Computed values

According to r2SCAN, PbS2 [I4/mcm] has a formation enthalpy of -0.40 eV/atom.
At the constrained RPA (on PBEsol's bands without spin) level, Sr2Ag(PO4)2 [C2/m] shows a constrained-RPA on-site interaction U for the frontier d manifold of 2.9 eV, a cRPA U/W ratio of the frontier d bands of 3.67 and an energy cost of moving an electron between two ions divided by the hopping broadening of its orbitals of 3.14.
At the PBE level, Ti4Ni9Ga3 [Pm-3m] shows a formation enthalpy of -0.48 eV/atom.
As measured, HgCo(SeCN)4 (I-4) has a volume of 21.00 Å³/atom (213 K, diffraction). According to r2SCAN, HgCo(SeCN)4 [I-4] has a volume per atom of 22.1 Å³/atom.
According to r²SCAN+rVV10, CsCoCl4 [C2/c] has a formation enthalpy of -1.39 eV/atom.
According to r²SCAN+rVV10, Gd2PI2 [P-3m1] has a formation enthalpy of -1.73 eV/atom.
At the r2SCAN level, Ba2FeOsO6 [P-3m1] shows a ρ_calc of 7.63 g/cm^3, an E_hull (compound itself excluded from the hull) of -41 meV atom⁻¹ and a cohesion energy of 5.59 eV/atom.
Measurements on Na2TiO3 (phase not stated) find a density of 3.19 g/cm³. At the r2SCAN level, Na2TiO3 [C2/c] shows a ρ_calc of 2.96 g/cm^3, an E_hull (compound itself excluded from the hull) of -19 meV atom⁻¹ and a cohesion energy of 5.22 eV/atom.
According to PBE, ordered CsI0.25Br0.75 [Pm-3m] has a volume per atom of 53.3 Å³/atom.
At the r2SCAN level, Ta3Re2Ge3C [P63/mcm] shows a ρ_calc of 14.78 g/cm^3, an E_hull (compound itself excluded from the hull) of 202 meV atom⁻¹, a cohesion energy of 6.64 eV/atom and a density of states at the Fermi level of 0.59 per eV per atom.
At the r2SCAN level, ScCo3C [P63/mmc] shows a ρ_calc of 6.96 g/cm^3, an E_hull (compound itself excluded from the hull) of 185 meV atom⁻¹, a cohesion energy of 5.23 eV/atom and a density of states at the Fermi level of 0.30 per eV per atom.
At the DD-RSH-CAM with spin-orbit coupling level, defect stannite ZnIn2Se4 shows a computed E_g^dir − E_g (DD-RSH-CAM) of 0.00 eV.
At the r2SCAN level, MgSn [P4/mmm] shows a magnetic moment per atom of 0.00 μB per atom.
At the r2SCAN level, KAg2GeTe4 [I-42m] shows a formation enthalpy of -0.32 eV/atom.
According to rev-vdW-DF2, YZrN [R-3m] (no spin) has a volume per atom of 18.2 Å³/atom.
According to r2SCAN, Li4CuF7 [F-43m] has a formation enthalpy of -2.64 eV/atom.
At the r2SCAN level, Na2H(BH4) [I-42d] shows a magnetic moment per atom of 0.00 μB per atom.
At the r2SCAN level, HfTaWB6 [P-6m2] shows a magnetic moment per atom of 0.00 μB per atom.
At the r²SCAN+U level, Li3Mn4O7 [R3] shows a volume per atom of 9.2 Å³/atom.
At the HSE06 level, NaGe2Cl5 [C2] shows a computed E_gap of 4.26 eV.
According to r2SCAN, Sr2Ru3O10 [C2/m] has a ρ_calc of 5.32 g/cm^3, an E_hull (compound itself excluded from the hull) of 77 meV atom⁻¹ and a cohesion energy of 5.04 eV/atom.
According to r²SCAN+rVV10, NaSbO2(OH)2 [P21212] has a magnetic moment per atom of 0.00 μB per atom.
At the r2SCAN level, RaSrSnO4 [Aem2] shows a formation enthalpy of -2.54 eV/atom.
When ThSiO4 (I41/amd) is measured, the formation enthalpy is -2118 kJ/mol (by oxide melt solution calorimetry). At the r²SCAN+U+rVV10 level, alpha-ThSiO4 shows a formation enthalpy of -3.70 eV/atom.